Crystal; Symmetry; System; experimental value; Theory; Remark; Result
hexagonal TaVC2; P-6m2; at the lattice parameters of TaNbC2; -; r2SCAN+SOC; -; "mean density of states in a window of roughly ±0.2 eV centred on EF 0.608 states/eV per atom; average Fermi velocity 4.129 10⁵ m/s"
hexagonal TaWN2; P-6m2; -; -; r2SCAN; -; "mean density of states in a window of roughly ±0.2 eV centred on EF 0.407 states/eV per atom; average Fermi velocity 5.540 10⁵ m/s"
cubic YPt2; Fd-3m; -; -; r2SCAN; -; "mean density of states in a window of roughly ±0.2 eV centred on EF 0.516 states/eV per atom; direction-averaged Drude plasma frequency 3.708 eV; directionally averaged resistivity–mean free path product 17.96 10⁻¹⁶ Ω m²"
tetragonal RuCuAl2; P4/mmm; -; -; LDA; -; "mean density of states in a window of roughly ±0.2 eV centred on EF 0.296 states/eV per atom; average Fermi velocity 6.668 10⁵ m/s"
orthorhombic SrPb; Cmcm; -; -; LDA; -; mean density of states in a window of roughly ±0.2 eV centred on EF 0.459 states/eV per atom
cubic ordered Mg0.5Cd0.5Ag; Fm-3m; -; -; LDA; -; "mean density of states in a window of roughly ±0.2 eV centred on EF 0.255 states/eV per atom; average Fermi velocity 13.83 10⁵ m/s"
NiAs-type RhTe; -; -; -; PBE; -; mean density of states in a window of roughly ±0.2 eV centred on EF 0.715 states/eV per atom
tetragonal Cu2RhPt; I4/mmm; -; -; PBE; -; "mean density of states in a window of roughly ±0.2 eV centred on EF 1.533 states/eV per atom; average Fermi velocity 2.419 10⁵ m/s"
rocksalt LaTe; Fm-3m; -; -; PBE; -; "mean density of states in a window of roughly ±0.2 eV centred on EF 0.721 states/eV per atom; average Fermi velocity 6.214 10⁵ m/s; arithmetic mean of the Voigt and Reuss shear moduli 21.75 GPa; E_Hill 57.69 GPa; elastic stiffness constant C11 139.9 GPa; elastic stiffness constant C12 12.98 GPa"
rhombohedral RuMo; R-3m; -; -; PBE; -; "mean density of states in a window of roughly ±0.2 eV centred on EF 1.052 states/eV per atom; average Fermi velocity 5.520 10⁵ m/s; direction-averaged Drude plasma frequency 8.480 eV; ab-plane unscreened plasma frequency 9.023 eV; c-axis unscreened plasma energy 7.274 eV; directionally averaged resistivity–mean free path product 4.754 10⁻¹⁶ Ω m²"
hexagonal LuAuGe; P6_3mc; at 4 GPa; -; RPBE; doubtful; mean density of states in a window of roughly ±0.2 eV centred on EF 0.135 states/eV per atom
rhombohedral AgAuSn; R3m; at the lattice parameters of AgInSn; -; PBE; -; "mean density of states in a window of roughly ±0.2 eV centred on EF 0.337 states/eV per atom; average Fermi velocity 8.074 10⁵ m/s"
AlB2-type NbB2; P6/mmm; -; -; PBE; -; "mean density of states in a window of roughly ±0.2 eV centred on EF 0.340 states/eV per atom; average Fermi velocity 8.169 10⁵ m/s"
delta′-NbN; P63/mmc; +1.2% biaxial strain in the (0001) plane; -; r2SCAN; -; "mean density of states in a window of roughly ±0.2 eV centred on EF 0.185 states/eV per atom; average Fermi velocity 4.687 10⁵ m/s; elastic strain energy 7.054 meV atom⁻¹; average in-plane stress (tensile positive) 8.697 GPa"
1T-PdTe2; -; [11-20] axis strained uniaxially by -1.5%; PdTe2 (P-3m1): plasma energy = 4.5 eV (roughly, in the basal plane, at a low temperature, from the optical conductivity's spectral weight, on a single crystal); r2SCAN; -; "mean density of states in a window of roughly ±0.2 eV centred on EF 0.456 states/eV per atom; average Fermi velocity 6.537 10⁵ m/s; direction-averaged Drude plasma frequency 5.288 eV; directionally averaged resistivity–mean free path product 14.18 10⁻¹⁶ Ω m²; elastic strain energy 1.442 meV atom⁻¹; axial stress under uniaxial loading (tensile positive) -1.240 GPa"
trigonal NbTa2; P-3m1; -; -; r2SCAN; -; "mean density of states in a window of roughly ±0.2 eV centred on EF 1.252 states/eV per atom; average Fermi velocity 3.966 10⁵ m/s; arithmetic mean of the Voigt and Reuss shear moduli 58.99 GPa; E_Hill 160.7 GPa; elastic stiffness constant C11 271.4 GPa; elastic stiffness constant C12 161.8 GPa"
hexagonal TaGe; P6_3/mmc; -; -; PBE; -; "mean density of states in a window of roughly ±0.2 eV centred on EF 0.880 states/eV per atom; average Fermi velocity 3.841 10⁵ m/s"
tetragonal NiCu2Hg; P4/mmm; -; -; MS2; -; "mean density of states in a window of roughly ±0.2 eV centred on EF 0.296 states/eV per atom; average Fermi velocity 5.949 10⁵ m/s"
B2 TiRu; Pm-3m; -; -; WC; -; "mean density of states in a window of roughly ±0.2 eV centred on EF 0.255 states/eV per atom; average Fermi velocity 7.358 10⁵ m/s"
B2 SiRu; -; -; -; r2SCAN; -; mean density of states in a window of roughly ±0.2 eV centred on EF 0.134 states/eV per atom
Ti; Fm-3m; +1.6% biaxial strain in the (111) plane, other dimensions held; unstrained Ti (P63/mmc): plasma energy = 2.52 eV (Drude fit by eye to infrared optical constants); optB86b-vdW; -; "mean density of states in a window of roughly ±0.2 eV centred on EF 1.749 states/eV per atom; average Fermi velocity 3.365 10⁵ m/s; direction-averaged Drude plasma frequency 5.759 eV; ab-plane unscreened plasma frequency 5.785 eV; c-axis unscreened plasma energy 5.707 eV; directionally averaged resistivity–mean free path product 5.494 10⁻¹⁶ Ω m²"
rocksalt LaS; Fm-3m; -; -; PBE; -; "mean density of states in a window of roughly ±0.2 eV centred on EF 0.488 states/eV per atom; average Fermi velocity 8.361 10⁵ m/s"
cubic Hf; Fm-3m; -; -; optB86b-vdW; -; "mean density of states in a window of roughly ±0.2 eV centred on EF 1.444 states/eV per atom; average Fermi velocity 4.724 10⁵ m/s; direction-averaged Drude plasma frequency 6.520 eV; directionally averaged resistivity–mean free path product 5.987 10⁻¹⁶ Ω m²; E − E_hcp 70.29 meV atom⁻¹"
CsCl-type YCu; -; -; -; PBEsol; -; "mean density of states in a window of roughly ±0.2 eV centred on EF 0.567 states/eV per atom; average Fermi velocity 5.987 10⁵ m/s; direction-averaged Drude plasma frequency 5.229 eV; directionally averaged resistivity–mean free path product 11.13 10⁻¹⁶ Ω m²"